Calculated properties

- Pb2Sn2SSe3 in Pmm2, +1.5% uniaxial strain along [010]: BEEF-vdW lowest q = 0 optical phonon frequency ν_opt (minus sign if imaginary) -98.88 1/cm
- orthorhombic Y2Cu2Ga in Cmmm, no. 65: hybrid DFT (HSE06) computed band-gap energy 0.0 eV
- orthorhombic ZnCd3O4 in Pmmm, no. 47: hybrid DFT (HSE06) computed E_g (direct) 0.972 eV [observed: ZnCd3O4 (alloy, Fm-3m): optical gap = 2.8 eV]
- rhombohedral Ba2CoSn in R3m, no. 160: BEEF-vdW atomic volume 41 A^3/atom
- BiScO2S in P4mm: BEEF-vdW enthalpy of formation -2.1 eV per atom
- Rh2AlSi2 in P-3m1, on the lattice of Ni2AlSi2: optB86b-vdW DOS near E_F (about ±0.2 eV) 0.208 states/eV per atom
- monoclinic Hf4TeSe3 in C2, no. 5: DFT (PBEsol) bulk modulus B 132 GPa
- orthorhombic Ga5NAs4 in Imm2, no. 44: DFT (r2SCAN) lowest q = 0 optical phonon frequency ν_opt (minus sign if imaginary) 58.11 1/cm
- monoclinic AuVO3 in Cm, no. 8: DFT (r2SCAN) electron band mass 0.92 m₀
- tetragonal CsRb2KH4 in P4/mmm, no. 123, under biaxial strain of -4.5% in the (001) plane, other dimensions fixed: hybrid DFT (HSE06) computed band-gap energy 3.1 eV
- triclinic CsYIn2I4Br2 in P1, no. 1: DFT-LDA atomic volume 41 A^3/atom
- tetragonal Rh2PdAuNi4Ge4 in I4mm, no. 107, (001) biaxial strain, ε = -0.8%: DFT (r2SCAN) atomic volume 13 A^3/atom
- rhombohedral Mg2Sn3S3Se2 in R-3m, no. 166: optB88-vdW (remark: doubtful: the gap is so narrow that the bands may be inverted) electron band mass 0.31 m₀
- cubic MoMn2Si in Fm-3m, no. 225: DFT (r2SCAN) C44 141.8 GPa, Poisson's ratio (Voigt–Reuss–Hill average) 0.287, polycrystalline P-wave velocity 7.601 km/s, transverse wave speed c_T in a polycrystalline solid 4.154 km/s, elastic-constant Debye temperature T_D 604.9 K
- Ag, under uniaxial strain of +1.6% in the [111] direction: EAM (force field) energy difference ΔE with respect to the unstrained lattice 1.911 meV/atom, uniaxial normal stress (compression negative) 2.220 GPa
- orthorhombic Ba2Pt2SnSbGe4 in Amm2, no. 38: DFT (PBEsol) (remark: without LO-TO splitting) maximum zone-center phonon frequency (no LO-TO splitting) 222 1/cm
- monoclinic SrYScTe4 in P2/m, no. 10, (001) biaxial strain, ε = +1.6%: AM05 computed E_g (direct) 0.625 eV
- 3R-MoS2 in R3m, at 2 GPa: HSE06+D3(BJ) computed E_g (direct) 2.430 eV
- Y2SbTe in R-3m: PET-MAD-S 1.6 (machine-learned potential) bulk modulus B 58 GPa
- hexagonal MgCo5 in P-62m, no. 189: DFT (PBEsol) atomic volume 11 A^3/atom
- ZnTiN2 in I-42d: WC computed band-gap energy 1.6 eV
- cubic CaLaPdAg in F-43m, no. 216: DFT (r2SCAN) electron-phonon resistivity at 300 K 27 micro-ohm cm
- tetragonal Ti2SiC in P4/mmm, no. 123: PET-MAD-S 1.6 (machine-learned potential) (remark: doubtful: the cell and its end members may not have kept one structure) TiC–TiSi mixing energy (Fm-3m endmembers as reference) 418.5 meV/atom
- tetragonal Cu2AuBiSe4 in I-42m, no. 121: DFT (r2SCAN) crystallographic density D_x 7.117 g/cm^3, nearest-neighbor distance averaged over all atoms 2.466 angstrom, unit-cell edge length a 5.789 angstrom, lattice constant c 11.82 angstrom, mean interatomic distance between copper and its 4 nearest neighbouring atoms 2.398 angstrom, mean interatomic distance between gold and its 4 nearest neighbouring atoms 2.575 angstrom